compound	space group	case	method	remark	result	experiment
Ti2MoPd	P4/mmm	-	HSE06	-	electronic DOS in a window of about ±0.2 eV centered on the Fermi energy 0.556 states/eV per atom; average v_F 3.880 10⁵ m/s	-
BaSr3Mg2As4	Cm	-	LDA	-	volume 28.4 Å^3/atom	-
Zr6CN5	R32	-	r²SCAN	-	ρ 6.952 g/cm3; nearest-neighbor distance averaged over all atoms 2.323 Å; a 5.469 Å; unit cell dimension c 17.41 Å; average distance from the Zr site to its 6 nearest neighbors 2.330 Å	-
ScLiSe2	P-3m1	-	HSE06	-	calculated minimum direct band gap 2.980 eV	-
Sc2MnNiAu8	I4/mmm	-	r²SCAN+rVV10	-	net spin moment 0.39 Bohr magnetons per atom	-
Zn2Pt5Cu	I4/mmm	on the lattice of Mg2Pt5Cu	PBEsol	doubtful	electronic DOS in a window of about ±0.2 eV centered on the Fermi energy 0.612 states/eV per atom	-
SrIn2I4	C2/m	at 2 GPa	r²SCAN	-	longest In bond length in the first coordination shell 3.931 Å; ΔV/V_0 -12.68 %	-
MoRh	P4/mmm	-	HISS	-	calculated energy gap 0.00 eV	MoRh (phase not stated): band gap 0 eV (a metal, no gap)
InGaTe3	P2_1/m	-	LDA	without LO-TO splitting	maximum zone-center phonon frequency (no LO-TO splitting) 220 1/cm	-
CaSnPbTe3	Imm2	-	HSE06	-	mixing enthalpy with respect to Immm CaPb2Te3 and Immm CaSn2Te3 1.647 meV atom⁻¹	-
Mg2SiSn	I4/mmm	-	r²SCAN	-	volume 20.4 Å^3/atom	-
MgCd3Se3S	R3m	-	LDA	-	formation enthalpy -0.76 eV/atom	-
Hg6SSe2Te3	P3m1	-	Stillinger-Weber (force field)	-	bulk modulus B 48 GPa	-
AlNb4	I4/m	using the AlW4 cell parameters	r²SCAN	-	frequency of the lowest Γ-point optical mode (negative values denote imaginary frequencies) 138.8 1/cm	-
MgPb3O4	P-43m	-	PBEsol	-	frequency of the lowest Γ-point optical mode (negative values denote imaginary frequencies) -134.8 1/cm	-
Ba3MoO6	R-3	-	r²SCAN	-	formation enthalpy -2.75 eV/atom	-
SnSiSe4	I-4	-	r²SCAN	doubtful	c-axis lattice thermal conductivity at 300 K 3.735 W/m·K	-
TaNb7	P4/mmm	-	HSE06	-	calculated energy gap 0.00 eV	-
YIn2AlN4	Pm	-	r²SCAN	-	average distance from the In site to its 4 nearest neighbors 2.161 Å	-
KHI2	I4/mcm	-1.5% (001) biaxial strain	r²SCAN+D3(BJ)-ATM	-	one-third of the trace of the high-frequency dielectric tensor 3.372; n_∞ (orientational average) 1.836; optical anisotropy Δn (n_e − n_o) -0.278	-
InP	P63/mmc	at 2 GPa	PBEsol	-	volume 20.2 Å^3/atom	InP (F-43m) at ambient pressure: volume 25.41 Å³/atom (diffraction)
Cd3Hg2Se5	I-4m2	uniaxial [100] strain of -1%	PBEsol	-	E(ε) − E(0) 0.372 meV atom⁻¹; uniaxial stress (tension positive) -0.423 GPa	-
Si5C3SnGe	Cm	-	OFR2	-	volume 14.1 Å^3/atom	-
CaO2	Immm	-0.75% biaxial strain in the (100) plane	r²SCAN	-	calculated energy gap 2.49 eV	-
CuCd2InSe4	Cm	-1% biaxial strain in the (010) plane	PBEsol	-	calculated energy gap 0.00 eV	unstrained CuCd2InSe4 (alloy, F-43m): band gap 1.05 eV
Hf2TiS6	P-3m1	+2% biaxial strain in the (0001) plane, other dimensions held	HSE06+D3	without LO-TO splitting	maximum zone-center phonon frequency (no LO-TO splitting) 355 1/cm	-
MgSe2	Pnnm	using the MgTe2 cell parameters	r²SCAN	-	nearest-neighbor distance averaged over all atoms 2.635 Å; average distance from the Se site to its 4 nearest neighbors 2.871 Å	-
HfTa2O4	I4_1/amd	-	rVV10	-	calculated energy gap 0.00 eV	-
AuCu2SbS4	I-42m	uniaxial [001] strain of +2%	r²SCAN	doubtful: the cell may not be fully relaxed; without LO-TO splitting	maximum zone-center phonon frequency (no LO-TO splitting) 317 1/cm	-
TaNbGe	I4mm	-	AM05	-	electronic DOS in a window of about ±0.2 eV centered on the Fermi energy 0.537 states/eV per atom; average v_F 4.790 10⁵ m/s	-
Pd6In3Hf2Ga	Cmmm	-	HSE06	-	electronic DOS in a window of about ±0.4 eV centered on the Fermi energy 0.275 states/eV per atom; highest Γ-point phonon frequency of the simulation cell 173.5 1/cm; mixing enthalpy with respect to P4/mmm Pd2InHf and P4/mmm Pd2InGa -16.68 meV atom⁻¹	-
CdHgZn3S3Te2	Cm	-	r²SCAN	-	frequency of the lowest Γ-point optical mode (negative values denote imaginary frequencies) 24.14 1/cm	-